Within PET-OMAD-S (machine-learned potential), CaSeO4 (space group I41/amd) is found to have an average volume per atom of 13.7 Å³ per atom.
MoKCs2F6 (space group Fm-3m) was studied in revTPSS, where its average volume per atom equals 19.9 Å³ per atom.
Within rVV10, MnSe2 (space group P63/mmc) (remark: not the ground state; doubtful: it relaxed to a cell whose proportions differ from the given one's by over 8%) is found to have an average volume per atom of 19.7 Å³ per atom. Experiment gives MnSe2 (Pa-3) a volume of 22.02 Å³/atom (diffraction).
Tl3ClBr2 (space group Immm) was studied in r²SCAN, where its average volume per atom equals 36.0 Å³ per atom.
Within LDA, Pt5Mo (space group P-62m) is found to have an average volume per atom of 14.8 Å³ per atom.
Within r2SCANh, Hg2SSe (space group I-42d) is found to have an average volume per atom of 27.6 Å³ per atom.
Within r²SCAN, AlMo4TiC2 (space group P-6m2) is found to have an average volume per atom of 13.5 Å³ per atom.
Within r²SCAN, Ni2VSi2 (space group I4/mmm) is found to have an average volume per atom of 12.3 Å³ per atom.
Al2In4AsPSb4 (space group C2) was studied in HSE06, where its average volume per atom equals 30.1 Å³ per atom.
Hg4Se3Te (space group R3m) ((11-20) in-plane biaxial strain of -2.4%) was studied in r²SCAN, where its average volume per atom equals 30.3 Å³ per atom.
Within HSEsol, AuTa5 (space group P2/m) is found to have an average volume per atom of 17.4 Å³ per atom.
Within GGA-PBEsol, Al2MgO4 (space group Cmcm) ([001] axis strained uniaxially by +0.5%) is found to have an average volume per atom of 8.6 Å³ per atom. Experimentally, unstrained Al2MgO4 (Fd-3m) has a volume of 9.42 Å³/atom (diffraction).
Within PET-OMat-S (machine-learned potential), Zn2HgBeTe4 (space group I-4) is found to have an average volume per atom of 29.3 Å³ per atom.
Within r2SCAN+rVV10, MnNb2 (space group I4/mcm) is found to have an average volume per atom of 16.2 Å³ per atom.
Within r²SCAN, ScGa2AsS3 (space group Cm) is found to have an average volume per atom of 24.6 Å³ per atom.
Within HISS, LiAuNb (space group Cmme) (P = 12 GPa) is found to have an average volume per atom of 14.5 Å³ per atom.
GaIn3Y4Se2 (space group Pm) was studied in GGA-PBEsol, where its average volume per atom equals 24.0 Å³ per atom.
Within GGA-PBEsol, PdAg3N (space group Pm-3m) is found to have an average volume per atom of 14.8 Å³ per atom.
Sb3GaSe2S2Te2 (space group Cm) was studied in r2SCAN+D3(BJ), where its average volume per atom equals 27.6 Å³ per atom.
half-Heusler SnAuSc was studied in MACE-MPA-0 (machine-learned potential), where its average volume per atom equals 23.2 Å³ per atom. When it is measured, the volume is 22.04 Å³/atom (diffraction).
Within MACE-MPA-0+D3(BJ) (machine-learned potential), WCd2MgO6 (space group R3) (P = 10 GPa) is found to have an average volume per atom of 11.2 Å³ per atom.
Within HSE06, Sn3Ni2Cu4Sb3 (space group R32) ((11-20) in-plane biaxial strain of +1%) is found to have an average volume per atom of 18.4 Å³ per atom.
Within r²SCAN, SnSi7 (space group R3m) is found to have an average volume per atom of 21.8 Å³ per atom.
Within r2SCAN+D3(BJ)-ATM, Cd4Ca4SiGe3 (space group I4mm) is found to have an average volume per atom of 23.2 Å³ per atom.
TiHf2Se4Te2 (space group C2/m) was studied in HSE06+D3(BJ), where its average volume per atom equals 24.3 Å³ per atom.
Sn3GeO4 (space group P1) was studied in r2SCAN+rVV10, where its average volume per atom equals 18.1 Å³ per atom.
Within PET-MAD-S 1.6 (machine-learned potential), In6Ir (space group P4/mmm) ((110) in-plane biaxial strain of +1.5%) is found to have an average volume per atom of 24.1 Å³ per atom.
SnMn2Sr2Ge (space group Imma) was studied in r²SCAN (remark: not the ground state; doubtful), where its average volume per atom equals 26.8 Å³ per atom.
Within BLYP, HgNa3F6 (space group R3) (P = 8 GPa) is found to have an average volume per atom of 13.1 Å³ per atom.
RuMo2Nb (space group Ama2) was studied in r²SCAN, where its average volume per atom equals 15.8 Å³ per atom.
Within r2SCAN+rVV10, NbHf2ScO8 (space group I-4) is found to have an average volume per atom of 10.9 Å³ per atom.
Within GGA-PBEsol, InTe-II ([111] axis strained uniaxially by -1%) is found to have an average volume per atom of 29.1 Å³ per atom. Measurements on unstrained InTe (Fm-3m) find a volume of 29.22 Å³/atom (diffraction).